{"formula": "TiNbCo16", "sg": "C2/m", "xc": "mBEEF", "remark": "doubtful", "calculated VBM–CBM gap [eV]": 0.0}
{"formula": "Co2Cu2Al (10-11) surface", "sg": "R-3m", "case": "8.8 Å thick film", "xc": "PBEsol+DMFT", "calculated VBM–CBM gap [eV]": 0.0}
{"formula": "NiFe (001) surface", "sg": "I41/amd", "case": "12.4 Å thick film", "xc": "PBEsol+DMFT", "calculated VBM–CBM gap [eV]": 0.0}
{"formula": "V3GaC", "sg": "Cmcm", "xc": "mBEEF", "calculated VBM–CBM gap [eV]": 0.0}
{"formula": "Zr3TiO8", "sg": "Immm", "xc": "HSE", "calculated VBM–CBM gap [eV]": 4.1}
{"formula": "RuSn2", "sg": "I4/mcm", "case": "(100) surface, 9.5 Å film", "xc": "r2SCAN+SOC", "calculated VBM–CBM gap [eV]": 0.0}
{"formula": "HfTa5Mo4 (110) surface", "sg": "P4/mmm", "case": "4.5 Å thick film", "xc": "HSE12", "calculated VBM–CBM gap [eV]": 0.0}
{"formula": "MgHfPtPd", "sg": "F-43m", "case": "(110) surface, 11.4 Å film", "xc": "HISS", "calculated VBM–CBM gap [eV]": 0.0}
{"formula": "CdAlCl4", "sg": "P-1", "xc": "r2SCAN+D3(BJ)", "calculated VBM–CBM gap [eV]": 3.3}
{"formula": "UWC2", "sg": "Pnma", "case": "(010) surface, 8.0 Å film", "xc": "HSE", "calculated VBM–CBM gap [eV]": 0.0}
{"formula": "Au3In3Sb", "sg": "R-3", "xc": "HSEsol", "calculated VBM–CBM gap [eV]": 0.0}
{"formula": "gadolinium aluminate perovskite (100) surface", "sg": "Pnma", "case": "8.0 Å thick film", "xc": "HSE12s", "calculated VBM–CBM gap [eV]": 5.0, "experiment": "bulk GdAlO3 (Pnma): optical gap = 7.08 eV (host exciton energy)"}
{"formula": "Ti4SbN2S", "sg": "P-6m2", "case": "(11-20) surface, 7.9 Å film", "xc": "GGA-PBEsol", "calculated VBM–CBM gap [eV]": 0.0}
{"formula": "Pt2Pd2Sn", "sg": "C2/m", "xc": "HSE", "calculated VBM–CBM gap [eV]": 0.0}
{"formula": "W8Cr", "sg": "I4/mmm", "xc": "vdW-DF-cx", "calculated VBM–CBM gap [eV]": 0.0}
{"formula": "SnGe2Si4C3", "sg": "Cm", "xc": "HSE12", "calculated VBM–CBM gap [eV]": 0.0}